Simulation summary

According to r2SCAN+rVV10, Sn16In31MoS16 in P2, no. 3 (remark: the magnetic order is undecided) has a largest atomic magnetic moment of 1.96 μB, a μ0M of 0.00 T and an energy by which FM order is favored over the best competing order of -2 meV per magnetic atom.

According to HSE06, Ga7MnAg8O16 in C2/m, no. 12 has a largest atomic magnetic moment of 3.37 μB and a μ0M of 0.12 T.

At the r2SCAN level, Ru2BaO6 in P-31m, no. 162 shows a largest atomic magnetic moment of 1.38 μB, a μ0M of 0.00 T and an energy by which FM order is favored over the best competing order of -254 meV per magnetic atom.

At the r2SCAN level, CoBa2F6 in I4/mmm, no. 139 shows a largest atomic magnetic moment of 2.53 μB, a μ0M of 0.00 T and an energy by which FM order is favored over the best competing order of -57 meV per magnetic atom.

According to r2SCAN, Mn7NaO12 in Im-3, no. 204 has a largest atomic magnetic moment of 3.33 μB, a μ0M of 1.56 T and an abs(P(EF)) of 100 %.

According to r2SCAN+rVV10, Ni2MnTe3 in Pmmn has a largest atomic magnetic moment of 3.71 μB, a μ0M of 0.00 T, an abs(P(EF)) of 0.00 % and an energy by which FM order is favored over the best competing order of -30 meV per magnetic atom.

According to r2SCAN+rVV10, HfMnBr6 in P-31c, no. 163 has a largest atomic magnetic moment of 4.48 μB, a μ0M of 0.00 T and an energy by which FM order is favored over the best competing order of -1 meV per magnetic atom.

According to r2SCAN, CrAl6Lu17O36 in P1, no. 1 (remark: the magnetic order is undecided) has a largest atomic magnetic moment of 2.47 μB, a μ0M of 0.05 T and an energy by which FM order is favored over the best competing order of 0.0 meV per magnetic atom.

At the r2SCAN+rVV10 level, CrBr3 in C2/m, no. 12 (remark: the magnetic order is undecided) shows a largest atomic magnetic moment of 2.84 μB, a μ0M of 0.33 T and an energy by which FM order is favored over the best competing order of 0.0 meV per magnetic atom. Measurements on CrBr3 (R-3) find a saturation magnetisation of 0.339 T (low temperature, T to 0 K). Measurements on CrBr3 (rhombohedral BiI3 type, R-3) find an ordered moment of 2.83 μB (for Cr, polarized neutron diffraction).

At the r2SCAN level, Pa3Mn2Al3 in C2/m (remark: the magnetic order is undecided) shows a largest atomic magnetic moment of 0.06 μB, a μ0M of 0.02 T, an abs(P(EF)) of 1 % and an energy by which FM order is favored over the best competing order of 0.0 meV per magnetic atom.

According to r2SCAN+rVV10, Sc5O2 in C2/c, no. 15 has a largest atomic magnetic moment of 0.27 μB, a μ0M of 0.00 T, an abs(P(EF)) of 0.00 % and an energy by which FM order is favored over the best competing order of -43 meV per magnetic atom.

According to r2SCAN, Mo2NbO6 in P4_2/mnm, no. 136 has a largest atomic magnetic moment of 0.95 μB and a μ0M of 0.00 T.

According to r2SCAN, GaFeGe in Fmmm, no. 69 has a largest atomic magnetic moment of 2.15 μB, a μ0M of 0.00 T, an abs(P(EF)) of 0.00 % and an energy by which FM order is favored over the best competing order of -9 meV per magnetic atom.

At the r2SCAN level, FeBa16Ge15Si16 in R3, no. 146 shows a largest atomic magnetic moment of 2.84 μB, a μ0M of 0.00 T and an energy by which FM order is favored over the best competing order of -9 meV per magnetic atom.

According to r2SCAN, PdBe16Sn15As32 in P-4 has a largest atomic magnetic moment of 0.23 μB, a μ0M of 0.00 T, an abs(P(EF)) of 0.00 % and an energy by which FM order is favored over the best competing order of -13 meV per magnetic atom.

According to r2SCAN, Al3GaFe4 in Pmmm, no. 47 has a largest atomic magnetic moment of 2.51 μB, a μ0M of 0.00 T, an abs(P(EF)) of 0.00 % and an energy by which FM order is favored over the best competing order of -122 meV per magnetic atom.